First-principles data

- cubic Laves phase CaIr2, neutral calcium vacancy, Ca-rich case, periodic cell with 24 atoms: r²SCAN (remark: doubtful: it includes the strain energy of another functional's geometry) defect formation energy 3.71 eV
- intermetallic Fe2PtPd in Pmmm, (110)-oriented surface, thickness t = 6.5 Å: GGA-PBEsol work function 5.01 eV
- intermetallic NaTh in Cmmm: GGA-PBEsol volume 32.0 Å³ per atom
- titanium orthosilicate in Cmmm, (100)-oriented surface, thickness t = 15.7 Å: BLYP ionization potential 7.22 eV
- spinel Y2MgS4 in Fd-3m: GGA-PBEsol volume 24.1 Å³ per atom
- copper indium gallium oxide (Cu2InGaO4) in P-3m1, (10-10)-oriented surface, thickness t = 13.6 Å: GGA-PBEsol electron affinity 4.67 eV
- tin lead silicide (Sn2PbSi) in P2_1/m, (010)-oriented surface, thickness t = 6.7 Å: r²SCAN mean distance to the nearest neighbour 2.701 Å, distance between the film's outermost nuclei 5.071 Å, shortest distance between two atoms 2.636 Å
- monoclinic ZrO2 in P21/c: HSE06@PBE computed smallest direct gap 5.695 eV [experimental value: smallest direct gap = 5.3 eV (monoclinic, electron energy loss spectroscopy)]
- PdSeS in P21/c: r²SCAN (remark: doubtful: it includes the strain energy of another functional's geometry) energy of formation -0.32 eV per atom
- orthorhombic TiNiSi in Pnma, (100) surface, 12.3 Å film: GGA-PBE surface energy 2.66 J/m²
- magnesium tin oxide (MgSn3O4) in Amm2: RPBE+D3 hole mass (harmonic mean over directions) 0.863 m_e
- cadmium(II) telluride: Stillinger-Weber (force field) volume 34.0 Å³ per atom [experimental value: volume = 34.01 Å³/atom (diffraction)]
- As2Se3 in P21/c: PBE+D3(BJ) volume 24.1 Å³ per atom [experimental value: volume = 25.62 Å³/atom (diffraction)]
- In2SSe in R3m: PBE+D3(BJ) energy of formation -0.53 eV per atom
- hafnium zirconate in Cmmm, (010)-oriented surface, thickness t = 13.8 Å: HSE06@PBE computed band gap 5.45 eV
- rhenium carbide (Re2C) in P6_3/mmc, nitrogen replacing carbon, 1-in-8 replacement: GGA-PBE density of states within about 0.4 eV of the Fermi level 0.261 states/eV per atom
- epsilon-dititanium nitride, (001)-oriented surface, thickness t = 6.1 Å: r²SCAN (remark: doubtful: it includes the strain energy of another functional's geometry) surface energy 2.85 J/m²
- LaTeCl in Pnma, neutral La vacancy, 24-atom cell: GGA-PBEsol mean outward shift of the defect site's first shell of neighbours 0.063 Å, largest shift of a host atom 0.271 Å
- tantalum niobium vanadium oxide (Ta2NbVO10) in Pm: MACE-MPA-0 (machine-learned potential) volume 17.4 Å³ per atom
- Ag4Al3GaO4Se4 in R3m: SevenNet-0 (machine-learned potential) (remark: doubtful: it includes the strain energy of another functional's geometry) energy of formation -0.92 eV per atom
- Cu2SSnTe3Zn in P1: rev-vdW-DF2 energy of formation -0.26 eV per atom
- intermetallic LiPt6Zn in P4/mmm: GGA-PBEsol lattice constant a 3.854 Å, lattice constant c 7.702 Å
- B2 MnNi, (110)-oriented surface, thickness t = 10.1 Å: MACE-MPA-0 (machine-learned potential) surface energy 1.71 J/m²
- pseudobrookite-type magnesium dititanate: RPBE computed smallest direct gap 2.860 eV [experimental value: band gap = 3.4 eV (pseudobrookite)]
- Cl5IMg3 in P31m, 2D form, 1-layer: PET-OMAD-S+D3(BJ) (machine-learned potential) cleavage energy 0.26 J/m²
- intermetallic WMo2 in P-3m1, (0001)-oriented surface, thickness t = 5.4 Å: MACE-MPA-0 (machine-learned potential) surface energy 3.24 J/m²
- Cd3Se2Te2Zn in Cmm2: GGA-PBE mean electron mass 0.05 electron masses
- CsF6KSi in F-43m: GGA-PBEsol (remark: doubtful) Poisson's ratio (Hill average) 0.310, transverse speed of sound in a polycrystal 1.615 km/s, elastic Debye temperature 207.4 K
- scandium aluminum nitride (ScAlN2) in Cm, (010)-oriented surface, thickness t = 15.2 Å: GGA-PBE surface energy 1.58 J/m²
- lutetium bismuth aluminum oxide (LuBiAl2O6) in R3: GGA-PBE bulk modulus 144 GPa
- MgGeN2 in R-3m, neutral H interstitial, 28-atom cell, from the pure elements: PET-MAD-S 1.6 (machine-learned potential) defect formation energy 1.72 eV
- magnesium cadmium zinc oxide (MgCdZn4O6) in P1, neutral zinc vacancy (site 2 of 4), simulation box of 24 atoms: HSE computed widest gap near the Fermi level 1.320 eV, computed gap between filled and empty levels 0.184 eV, net spin moment of the cell 2 μB, largest spin moment on one atom 0.471 μB